First-principles data

CuAl₂PS₂ [#119] | DFT-HSE06 | computed direct band gap 2.297 eV | hole effective mass mh* harmonically averaged over directions 0.586 m₀
Ag2Ga2SSe3 [C2], -0.8% biaxial strain in the (001) plane | DD-r2SCANH | computed direct band gap 1.828 eV
AlIn₂AuO₆ [#2] | DFT-PBEsol | computed direct band gap 1.955 eV
C2HgN2 [I-42d] | r2SCAN+rVV10 | computed direct band gap 5.137 eV
Mg5ZnO6 [P-3m1], +2.25% biaxial strain in the (0001) plane | SCAN | computed direct band gap 4.042 eV
YGaO₂S [#99] | DSH | computed direct band gap 4.067 eV
Hf₃S₄Se₂ [#8] | r2SCAN+rVV10 | computed direct band gap 1.290 eV
CuPS₃ [#136] | DFT-HSE06 | computed direct band gap 2.415 eV; vs lab value: band gap 2.2 eV (298 K, UV-vis diffuse reflectance)
Zn₂HfO₄ [#12], (010)-plane biaxial strain: +0.5% | DD-RSH-CAM+SOC | computed direct band gap 6.118 eV
Ag2HgGeSe2Te2 [Fmm2], +3% uniaxial strain along [100] | sX-LDA | computed direct band gap 0.231 eV
SrZnTeO₅ [#15] | HISS | computed direct band gap 4.938 eV
LaAlTe₂ [#6], ε_[001] = -1.2%, uniaxial | DFT-PBEsol | computed direct band gap 0.501 eV
Ca₂ZnO₃ [#164] | GW (G₀W₀@r2SCAN) | computed direct band gap 5.186 eV
PbTi₂SnO₆ [#38], +3.6% biaxial strain in (001), no Poisson relaxation | DFT-r2SCAN | computed direct band gap 1.648 eV
CsRbNa2Ti2O6 [Amm2], +3.6% uniaxial strain along [100] | r2SCAN+D3(BJ) | computed direct band gap 4.048 eV
Cd₆Zn₂SSe₇ [#156] | DFT-r2SCAN | computed direct band gap 1.145 eV
Ba₃As₂P₄N₈O₆ [#2], ε_[001] = +2.4%, uniaxial | r2SCANh | computed direct band gap 5.126 eV | energy difference ΔE with respect to the unstrained lattice 3.938 meV per atom | tension-positive uniaxial stress 3.848 GPa
SrCdBiF [#129], ε_[110] = -1%, uniaxial | PBEsol+D3 | computed direct band gap 0.248 eV
1T-hafnium disulfide, ε_[11-20] = -3%, uniaxial | QSGW | computed direct band gap 3.083 eV
ScTaO4 [Cmmm] | DFT-HSE06 | computed direct band gap 4.263 eV
AlB₂N₃ [#156], +2% biaxial strain in (11-20), no Poisson relaxation | evGW0@r2SCAN | computed direct band gap 6.020 eV
In2O3 [Pbcn] | r2SCAN+D4 | computed direct band gap 1.628 eV; vs lab value: In2O3 (cubic, Ia-3): band gap 2.8 eV
Y₅GaN₆ [#10], using the Sc₅GaN₆ cell parameters | DFT-HSE06 | computed direct band gap 0.818 eV
ScAlN2 [R3m], -2% biaxial strain in the (11-20) plane | DFT-PBEsol | computed direct band gap 3.056 eV